Simulation summary

Within DFT-PBE, GaAl₂AsSb₂ (No. 156) (-0.75% (0001) biaxial strain) is found to have a lowest zone-center optical phonon frequency (negative if imaginary) of 44.17 cm-1.
the titanium molybdenum nitride TiMo₃N₄ (No. 10) was studied in DFT-r2SCAN, where its unit-cell parameter a equals 4.935 Å, its lattice constant b equals 2.857 Å, its cell parameter along the c axis equals 5.621 Å, its calculated density equals 8.207 g/cm^3, its mean nearest-neighbour distance equals 2.150 Å and its β angle of the conventional unit cell equals 90.15 degrees.
intermetallic Ru₃Rh (No. 25) was studied in PET-OMat-S (machine-learned potential), where its V/N equals 14 Å³/atom.
Within DFT-PBEsol, SrAlSiH (No. 156) is found to have a bulk modulus B0 of 55 GPa.
Within SCAN, rock salt LiCl (No. 225) is found to have a V/N of 16 Å³/atom. Experiment gives it a volume of 17.00 Å³/atom (diffraction).
Within DFT (LDA), Sn₄C₃Ge (No. 156) is found to have an E_form of 0.8 eV/atom.
rock salt RbBr (No. 225) was studied in PBE+D3(BJ), where its E_form equals -2.0 eV/atom. Experimentally, it has a formation enthalpy of -389.1 kJ/mol (B1, 298 K).
the scandium yttrium nitride Sc₃YN (No. 221) was studied in MACE-MPA-0 (machine-learned potential), where its polycrystalline longitudinal sound velocity equals 5.298 km/s, its speed of sound (shear waves, polycrystal) equals 3.027 km/s and its Debye temperature from elastic constants equals 370.0 K.
Within DFT-r2SCAN, ilmenite-type LiAsO₃ (No. 148) is found to have an average electron effective mass of 0.54 m_0.
Within DFT-PBEsol, zinc blende TiC (No. 216) is found to have a V/N of 13 Å³/atom. Measurements on TiC (Fm-3m) find a volume of 10.13 Å³/atom (diffraction).
TiTaC (Imma) (+2.25% biaxial strain in the (001) plane) was studied in DFT-PBEsol, where its strain energy equals 2.190 meV per atom and its mean in-plane stress (negative in compression) equals 1.599 GPa.
A two-dimensional (2D) nanosheet of WSeTe (+4.8% equibiaxial in-plane strain) was studied in MACE-MPA-0 (machine-learned potential), where its lowest zone-center optical phonon frequency (negative if imaginary) equals 121.9 cm-1.
intermetallic Fe₂CoNi (No. 65) was studied in EAM (force field), where its lowest zone-center optical phonon frequency (negative if imaginary) equals 85.92 cm-1.
the calcium silver arsenide CaAgAs (No. 189) (+1.6% (0001) biaxial strain) was studied in PBE+D3(BJ), where its strain energy equals 4.222 meV per atom and its mean in-plane stress (negative in compression) equals 1.972 GPa.
Within SevenNet-l3i5 (machine-learned potential), ScInGa2O6 (R3) (remark: without LO-TO splitting) is found to have a highest optical phonon frequency at Γ of 608 cm-1.
A sheet of BiSbGa2Te6 (+6% biaxial strain in its plane) was studied in GLLB-SC, where its theoretical Eg (direct) equals 1.216 eV.
Zn2BiNbN4 (Pm) (+0.75% biaxial strain in the (010) plane) was studied in DFT-PBEsol, where its V/N equals 13 Å³/atom.
WCrS₂Se₂ (No. 156) was studied in rev-vdW-DF2, where its V/N equals 18 Å³/atom.
the titanium oxide TiO₂ (No. 154) (uniaxial strain ε = -1.6% along [11̄00]) was studied in GLLB-SC (remark: doubtful), where its hole effective mass mh* harmonically averaged over directions equals 2.307 m_0. When unstrained TiO2 (anatase, I41/amd) is measured, the hole mass is 0.8 m_e.
Within DFT-r2SCAN, ordered Sn₀.₅Ge₀.₅O₂ (No. 65) is found to have a GH of 118.9 GPa, a Hill-averaged Young's modulus of 304.3 GPa, a Voigt-Reuss-Hill Poisson ratio ν_VRH of 0.280, a polycrystalline longitudinal sound velocity of 7.680 km/s and a speed of sound (shear waves, polycrystal) of 4.246 km/s.
A two-dimensional (2D) nanosheet of MoSeTe (+2.4% equibiaxial in-plane strain) was studied in DFT-PBEsol, where its theoretical E_gap equals 1.1 eV.
Within LDA (VWN), a sheet of FeCoTe2 (+0.75% biaxial strain in its plane) (remark: doubtful) is found to have a mean density of states in a window of roughly ±0.2 eV centred on EF of 0.608 states/eV per atom.
Fe₅B₂P (No. 140) (+4.5% (001) biaxial strain) was studied in LAK, where its mean density of states in a window of roughly ±0.4 eV centred on EF equals 0.513 states/eV per atom, its spin polarization P close to the Fermi level equals -50.47 % and its largest on-site spin moment equals 2.622 μB. As measured, unstrained Fe5B2P (tetragonal, I4/mcm) has an ordered moment of 1.73 μB (for Fe, magnetization).
the copper gallium germanide Cu₆GaGe (No. 25) was studied in PET-OMAD-S (machine-learned potential), where its lowest zone-center optical phonon frequency (negative if imaginary) equals 98.00 cm-1.
Within PBEsol0, B₄P₂AsSb (No. 25) is found to have a theoretical Eg (direct) of 2.137 eV.
Within DFT-PBEsol, In3GaN3As (P3m1) (+2% biaxial strain in the (11-20) plane, other dimensions held) is found to have a mean nearest-neighbour distance of 2.210 Å, a minimum distance from N to its nearest neighbors of 2.122 Å and a longest center-to-vertex distance in the N coordination polyhedron of 2.236 Å.
rock salt CsBr (No. 225) was studied in DFT-PBEsol, where its GH equals 5.69 GPa, its Hill-averaged Young's modulus equals 14.83 GPa, its E − E(CsCl-type) equals -5.49 meV per atom, its Voigt-Reuss-Hill Poisson ratio ν_VRH equals 0.304 and its polycrystalline longitudinal sound velocity equals 2.308 km/s. Experiment gives CsBr (CsCl type, Pm-3m) a longitudinal speed of sound of 2.491 km/s (single crystal, 286 K, Hill average of single-crystal constants, ultrasonic pulse). Experiment gives CsBr (Pm-3m) a shear modulus of 9 GPa (polycrystal, 260 K, Hill average computed from single-crystal elastic constants), a Young's modulus of 22 GPa and a Poisson's ratio of 0.257 (polycrystal, 300 K, Hill average computed from single-crystal elastic constants).
the yttrium scandium aluminum nitride YSc₂AlN₄ (No. 25) was studied in DFT (LDA), where its theoretical Eg (direct) equals 0.255 eV.
Within DFT-PBEsol, Zn₃S₂Se (No. 44) is found to have a Debye temperature from elastic constants of 323.9 K.
the niobium tungsten carbide NbW₂C₃ (No. 156) (ordered P3m1 structure with 17% unlike-atom pairs) was studied in DFT-r2SCAN, where its V/N equals 13 Å³/atom.
GaB₂N₂Sb (No. 8) was studied in PBE+D4, where its V/N equals 14 Å³/atom.
Ta2VN3 (P-6) (on the lattice of Ta2NbN3) was studied in DFT-PBE, where its mean density of states in a window of roughly ±0.2 eV centred on EF equals 0.228 states/eV per atom, its Drude plasma energy ħω_p averaged over directions equals 2.590 eV, its ab-plane unscreened plasma frequency equals 2.573 eV, its c-axis unscreened plasma energy equals 2.622 eV, its ⟨ρλ⟩ (orientational average) equals 31.41 10⁻¹⁶ Ω m² and its in-plane ρλ product equals 30.12 10⁻¹⁶ Ω m².